tetragonal Ba₂LuBiO₆ (space group I4/m) by HSE06 => calculated band gap Eg 3.39 eV
zavaritskite (BiOF) by HSE06 => average volume per atom 14.5 Å^3/atom; vs lab value: volume = 14.66 Å³/atom (diffraction)
tetragonal Li₂MnZnP₂ (space group P4/nmm) by HSE06 => calculated band gap Eg 1.52 eV
orthorhombic CaNiAl₂H₂ (space group Pmmn), without spin polarization by r²SCAN => average volume per atom 13.3 Å^3/atom
tetragonal KInS₂ (space group I-42d) by HSE06 => calculated minimum direct energy gap 2.91 eV
LaRuSi (space group P4/nmm), compare: unasked by RPBE => RPBE band gap 0.00 eV
tetragonal Ni₂(PO₄)F (space group I4₁/amd) by r²SCAN+U => largest atomic magnetic moment 1.73 μ_B, saturation magnetisation μ_0M_s 0.00 T, energy of the lowest non-ferromagnetic order relative to the ferromagnetic state -10.1 meV per magnetic atom
triclinic HfGeCl₈ (space group P-1) by HSEsol => total magnetic moment per atom 0.00 μB/atom
orthorhombic VWMo (space group Fmm2) by r²SCAN => average volume per atom 14.9 Å^3/atom
rhombohedral LuMg₂AlTe₅ (space group R-3m) by r²SCAN+rVV10 => average volume per atom 29.8 Å^3/atom
orthorhombic K₂MgPb (space group Cmcm) by r²SCAN => ρ 3.22 g/cc, E_coh per atom 1.80 eV atom⁻¹
tetragonal Ta₃Si₂ (space group P4/mbm), without spin polarization by PBE => average volume per atom 15.9 Å^3/atom